With HSE06 hybrid DFT, we obtain for the (0 1 0) face of InAl2As3 (indium aluminum arsenide) (Pmn21) (12.4-Å-thick slab) an ionization potential of 5.47 eV. Calculations on the (11-20) face of TlCdSbBr6 (P312) (14.3-Å-thick slab) with HSE06 hybrid DFT yield an ionization potential of 7.08 eV. With DFT-LDA, we obtain for the (11-20) surface of CaAg2Se2 (P-3m1) (6.4 Å film) an ionization potential of 5.00 eV. With HSE06 hybrid DFT, we obtain for the (1 1 0) face of GaAlNAs (P2221) (3.6-Å-thick slab) an ionization potential of 6.04 eV. With HISS+SOC, we obtain for the (1 0 0) face of Cd5S4Se (I-4) (9.3-Å-thick slab) an ionization potential of 6.73 eV. With r2SCAN meta-GGA, we obtain for the (0 0 1) face of GaNbO4 (gallium niobium oxide) (P2/c) (12.4-Å-thick slab) an ionization potential of 7.14 eV. With mBEEF, we obtain for a (110)-oriented film of ZrO2 (zirconium oxide) (approx. thickness 7 Å, S instead of the outermost O) an ionization potential of 4.19 eV. With r2SCAN+D3(BJ), we obtain for the (0 1 0) face of BaPdO3 (barium palladium oxide) (C2/m) (5.6-Å-thick slab) an ionization potential of 4.81 eV. With DFT (PBEsol), we obtain for the (1 0 0) face of Ba4As2O (I4mm) (5.1-Å-thick slab) an ionization potential of 2.24 eV. Calculations on the (0 1 0) face of Sb2Se3 (P21/m) (6.0-Å-thick slab) with HSE06 hybrid DFT yield an ionization potential of 6.17 eV. Experimentally, Sb2Se3 (orthorhombic, Pbnm setting, Pnma) has an ionisation energy of 5.13 eV ((100) face, XPS valence band edge and secondary electron cut-off). Calculations on the (11-20) face of Sr2ScBiO6 (strontium scandium bismuth oxide) (R-3) (5.8-Å-thick slab) with HSEsol yield an ionization potential of 6.39 eV. Calculations on the (100) surface of LuCuO3 (Pnma) (12.2 Å film) with HSE12s+SOC yield an ionization potential of 7.19 eV. Calculations on the (111) surface of Na2PdH6 (Fm-3m) (12.5 Å film) with r2SCAN-L yield an ionization potential of 5.85 eV. With r2SCAN+D3(BJ), we obtain for a sheet of NbTeSeI2 (C2/m) (1 layer) an ionization potential of 5.11 eV. With r2SCAN meta-GGA, we obtain for the (0 0 1) face of SrAg2GeS4 (I222) (11.4-Å-thick slab) an ionization potential of 5.17 eV. Calculations on the (010) surface of K2LiInAs2 (Cmce) (7.8 Å film) with r2SCAN meta-GGA yield an ionization potential of 1.99 eV. Calculations on a 2D sheet of γ′-GaSe (R-3m) (3 monolayers) with TASK yield an ionization potential of 5.49 eV. As measured, GaSe (P-6m2) has an ionisation energy of 5.4 eV (ultraviolet photoemission in ultrahigh vacuum). With DFT-LDA, we obtain for the (11-20) face of Ba2NH (P-3m1) (7.7-Å-thick slab) an ionization potential of 1.92 eV. With LDA+U, we obtain for a nitrogen dopant on an oxygen site (N_O) (site 3 of 3) in a sheet of NpSeO5 (doped with 10% nitrogen) (remark: doubtful) an ionization potential of 7.43 eV. With DFT-LDA, we obtain for the (1 0 0) face of TeSe5 (C2) (5.3-Å-thick slab) an ionization potential of 6.03 eV. With HSE06 hybrid DFT, we obtain for the (11-20) surface of ScVO3 (R-3) (5.1 Å film) (remark: doubtful) an ionization potential of 4.73 eV. Calculations on a (001)-oriented film of NaSbS2 (approx. thickness 11 Å, Li instead of the outermost Na) with HSE06 hybrid DFT yield an ionization potential of 5.29 eV. With DFT-LDA, we obtain for the (0001) face of Sc2Te3 (scandium telluride) (R-3c) (9.9-Å-thick slab) an ionization potential of 5.60 eV. With DFT-LDA, we obtain for a (11-20)-oriented film of KZnP (potassium zinc phosphide) (approx. thickness 8 Å, Rb instead of the outermost K) an ionization potential of 3.50 eV. With HISS, we obtain for the (11-20) face of ZrPd2O6 (zirconium palladium oxide) (P-31m) (5.1-Å-thick slab) an ionization potential of 8.56 eV. Calculations on a sheet of ZrTeS4 with HLE16 yield an ionization potential of 7.73 eV. With r2SCAN meta-GGA, we obtain for the (1 0 0) face of Sr2Cu2ZnO2Se2 (I4/mmm) (8.1-Å-thick slab) an ionization potential of 3.88 eV. With DFT-LDA, we obtain for a (001) film of FeF2 (about 10 Å thick, with Cl for the outermost F) an ionization potential of 5.80 eV. Calculations on the (1 0 0) face of RbNaO (rubidium sodium oxide) (P4/nmm) (8.1-Å-thick slab) with HSE06 hybrid DFT yield an ionization potential of 2.55 eV. With DFT-LDA, we obtain for a 2D sheet of ZrSnS4 (zirconium tin sulfide) (C2/c) (1 monolayer) an ionization potential of 6.88 eV. With r2SCAN meta-GGA, we obtain for the (0 0 1) face of PbF3 (lead fluoride) (Fm-3m) (18.0-Å-thick slab) an ionization potential of 8.49 eV. Calculations on the (1 0 0) face of K2NaNbO4 (potassium sodium niobium oxide) (I-4) (8.6-Å-thick slab) with r2SCAN meta-GGA yield an ionization potential of 4.74 eV.